MgV2Se4 (space group C2/m) by GGA-PBEsol -> volume per atom 18 Å³/atom
AlB2-type scandium diboride, uniaxially strained by +1.5% along [0001] by SevenNet-0 (machine-learned potential) -> volume per atom 10 Å³/atom [experimental value: unstrained ScB2 (P6/mmm): volume 10.08 Å³/atom (diffraction)]
Ca2Pt2Ga (space group C2/m) by r²SCAN+SOC -> volume per atom 21 Å³/atom
HfPtSi (space group F-43m), at 10 GPa by r²SCAN -> volume per atom 18 Å³/atom [experimental value: HfPtSi (Pnma) at ambient pressure: volume 15.91 Å³/atom (diffraction)]